- VFe3 in Pm-3m, +0.5% uniaxial strain along [111]: LDA (remark: doubtful) density of states within about 0.2 eV of the Fermi level 1.255 states/eV per atom, mean Fermi velocity 2.918 10⁵ m/s, spin polarisation near the Fermi level -24.75 %, largest spin moment on one atom 1.397 μB
- Cu in Fm-3m: PBEsol density of states within about 0.2 eV of the Fermi level 0.296 states/eV per atom, mean Fermi velocity 10.96 10⁵ m/s, shear modulus (Hill average) 58.58 GPa, Young's modulus (Hill average) 157.1 GPa, elastic constant C11 204.4 GPa, elastic constant C12 144.6 GPa [experimental value: shear modulus 45 GPa (approximate), Young's modulus 125 GPa (annealed), C11 176.2 GPa (single crystal, extrapolated to 0 K), C12 122 GPa (fcc)]
- D019 Fe₃Sn in P6₃/mmc, hexagonal, [11-20]–[0001] shear strain: +3.6%: HISS density of states within about 0.2 eV of the Fermi level 0.295 states/eV per atom, spin polarisation near the Fermi level -24.75 %, largest spin moment on one atom 3.121 μB, energy relative to the unstrained cell -45.94 meV/atom, shear stress 2.498 GPa [experimental value: unstrained Fe3Sn (P63/mmc): ordered moment 2.27 μB (single crystal, for Fe, 2 K, SQUID saturation magnetisation per Fe)]
- LaZnGa in P6₃/mmc, hexagonal: PBEsol density of states within about 0.2 eV of the Fermi level 0.762 states/eV per atom, Drude plasma energy (mean over directions) 2.615 eV, Drude plasma energy (in the basal plane) 3.047 eV, Drude plasma energy (along c) 1.395 eV, resistivity times mean free path, ρλ (mean over directions) 29.61 10⁻¹⁶ Ω m², resistivity times mean free path, ρλ (in the basal plane) 23.38 10⁻¹⁶ Ω m²
- NbWAu₈ in Cmmm, orthorhombic: r²SCAN density of states within about 0.2 eV of the Fermi level 0.421 states/eV per atom
- TiIr₇ in Fm-3m, cubic, under biaxial strain of +2% in the (001) plane: OFR2 density of states within about 0.2 eV of the Fermi level 0.646 states/eV per atom, energy relative to the unstrained cell 20.05 meV/atom, mean in-plane stress, positive in tension 11.19 GPa
- MnCo₃Ga₄ in P4/mmm, tetragonal, uniaxially strained by +3% along [001]: LDA (VWN) density of states within about 0.2 eV of the Fermi level 0.556 states/eV per atom, spin polarisation near the Fermi level -0.03 %, largest spin moment on one atom 2.505 μB
- Nb3Rh in Pm-3n, +0.75% biaxial strain in the (001) plane: r2SCAN+SOC density of states within about 0.2 eV of the Fermi level 0.657 states/eV per atom, energy relative to the unstrained cell 2.610 meV/atom, mean in-plane stress, positive in tension 3.249 GPa
- HfPdGeSi in Pmn2₁, orthorhombic: PBEsol density of states within about 0.2 eV of the Fermi level 0.388 states/eV per atom, shear modulus (Hill average) 35.17 GPa, Young's modulus (Hill average) 97.15 GPa, Poisson's ratio (Hill average) 0.381, longitudinal speed of sound in a polycrystal 4.405 km/s, transverse speed of sound in a polycrystal 1.931 km/s
- YCoGa5 in P4/mmm: r²SCAN density of states within about 0.2 eV of the Fermi level 0.257 states/eV per atom
- BaCdAl in I4/mmm, tetragonal, fixed BaMgAl cell: HSE06 density of states within about 0.2 eV of the Fermi level 0.541 states/eV per atom
- PtNiSe4 in P2/m: rVV10 density of states within about 0.2 eV of the Fermi level 0.460 states/eV per atom, shear modulus (Hill average) 26.97 GPa, Young's modulus (Hill average) 70.20 GPa, Poisson's ratio (Hill average) 0.301
- RhCu₂In in P4/mmm, tetragonal, [001] axis strained by +2.4%, remaining dimensions unchanged: HSE06 density of states within about 0.2 eV of the Fermi level 0.186 states/eV per atom, mean Fermi velocity 7.945 10⁵ m/s, energy relative to the unstrained cell 4.631 meV/atom, uniaxial stress, positive in tension 4.375 GPa
- NiZn₄Cu₂ in I4/mmm, tetragonal, fixed NiAu₄Cu₂ cell: r²SCAN density of states within about 0.2 eV of the Fermi level 0.351 states/eV per atom, largest spin moment on one atom 0.000 μB
- HfRuIrIn in F-43m, cubic: mBEEF density of states within about 0.2 eV of the Fermi level 0.099 states/eV per atom
- Ag2CoSn in P63/mmc: mTASK density of states within about 0.2 eV of the Fermi level 0.644 states/eV per atom, spin polarisation near the Fermi level -58.37 %
- Ti₃C in Cmcm, orthorhombic: vdW-DF-cx density of states within about 0.2 eV of the Fermi level 0.902 states/eV per atom
- Ti₄WRu₃ in I4/mmm, tetragonal: r2SCAN-L density of states within about 0.2 eV of the Fermi level 0.762 states/eV per atom
- TiPd7 in I4/mmm: PBEsol density of states within about 0.2 eV of the Fermi level 0.891 states/eV per atom, shear modulus (Hill average) 74.70 GPa, Young's modulus (Hill average) 199.7 GPa, elastic constant C11 257.4 GPa, elastic constant C12 180.8 GPa, elastic constant C13 171.8 GPa
- Ti₆IrBi in Pm-3, cubic, under biaxial strain of +1.5% in the (001) plane: r2SCAN-L density of states within about 0.2 eV of the Fermi level 1.102 states/eV per atom
- ThSi2-type YSi2 in I41/amd, +1% biaxial strain in the (001) plane: r2SCAN-L density of states within about 0.2 eV of the Fermi level 0.436 states/eV per atom, energy relative to the unstrained cell 0.946 meV/atom, mean in-plane stress, positive in tension 0.793 GPa
- Zr₃TiN in Pm-3m, cubic: TM density of states within about 0.2 eV of the Fermi level 1.005 states/eV per atom
- CaAuSb in P6₃mc, hexagonal: HSE06 density of states within about 0.2 eV of the Fermi level 0.010 states/eV per atom
- Ag₅Al in P-62m, hexagonal: LDA+SOC density of states within about 0.2 eV of the Fermi level 0.283 states/eV per atom